DFT results

According to PET-MAD-S 1.6 (machine-learned potential), ordered ZnS$_{0.1}$Se$_{0.8}$Te$_{0.1}$ in Cm (-2% biaxial strain in the (001) plane) has a volume of 22.3 Å³ per atom. According to PBEsol+D3, 2H-S$_{2}$Sn in P$\bar{3}$m1 (-3.6% uniaxial strain along [1-100], other dimensions held) has a calculated band gap of 0.96 eV. Experimentally, unstrained S2Sn (P-3m1) has a band gap of 2.28 eV (single crystal, 300 K, indirect, XPS and IPES). At the DFT (PBEsol) level, ordered CdSe$_{0.75}$S$_{0.25}$ in Pm$\bar{3}$m (+2% biaxial strain in the (001) plane) (remark: doubtful) shows a density of states within about 0.2 eV of the Fermi level of 0.155 states/eV per atom. At the rev-vdW-DF2 level, PbReS2Se2 in P3m1 shows a density of states within about 0.2 eV of the Fermi level of 0.787 states/eV per atom. According to rVV10, Bi$_{3}$GeSbTe$_{7}$ in P3m1 has a volume of 34.4 Å³ per atom. At the PET-MAD-S 1.6+D3(BJ) (machine-learned potential) level, Ga4AlAsPSb3 in Cm (+3% uniaxial strain along [001]) shows an energy relative to the unstrained cell of 7.587 meV/atom and a uniaxial stress, positive in tension of 3.204 GPa. According to SevenNet-l3i5 (machine-learned potential), Hf2ZrTiO8 in P-42m has a formation energy of -3.33 eV per atom. At the SevenNet-0 (machine-learned potential) level, OTaTe in Cmmm (remark: doubtful: it relaxed to a cell whose proportions differ from the given one's by over 8%) shows a shear modulus (Hill average) of 39.43 GPa and a Young's modulus (Hill average) of 107.7 GPa. At the RPBE level, ordered In$_{0.4}$Al$_{0.6}$Sb in R3m shows a volume of 33.5 Å³ per atom. At the DFT (PBEsol) level, L12 Co$_{3}$Pt shows a density of states within about 0.2 eV of the Fermi level of 1.215 states/eV per atom, a mean Fermi velocity of 3.291 10⁵ m/s, a spin polarisation near the Fermi level of -63.86 %, a shear modulus (Hill average) of 112.7 GPa, a Young's modulus (Hill average) of 291.7 GPa and an elastic constant C11 of 321.7 GPa. According to optB88-vdW, the tantalum silicide TaSi in P6$_{3}$/mmc (at 3 GPa) has a density of states within about 0.2 eV of the Fermi level of 0.840 states/eV per atom. According to vdW-DF-C09, the hafnium vanadium oxide HfV$_{2}$O$_{6}$ in C222 (-3% biaxial strain in the (100) plane, other dimensions held) has a density of states within about 0.2 eV of the Fermi level of 0.258 states/eV per atom, a spin polarisation near the Fermi level of 85.89 % and a largest spin moment on one atom of 0.903 μB. According to MS2, CsMnP in P4/nmm (no spin) has a calculated band gap of 0.00 eV. At the DFT (PBE) level, wurtzite AlSb in P63mc (+2.4% biaxial strain in the (0001) plane) shows a strain normal to the (0001) plane of -0.994 %. At the DFT (PBE) level, the lead titanium tin oxide Pb$_{2}$TiSnO$_{6}$ in P4/mmm (remark: doubtful) shows a mean electron effective mass of 0.76 electron masses. At the DFT (PBE) level, the copper oxide CuO in P6$_{3}$mc (remark: without LO-TO splitting) shows a highest zone-center phonon frequency of 478 cm⁻¹. Experiment gives CuO (monoclinic tenorite, C2/c) a highest zone-centre phonon of 633.5 cm⁻¹ (powder, in situ Raman).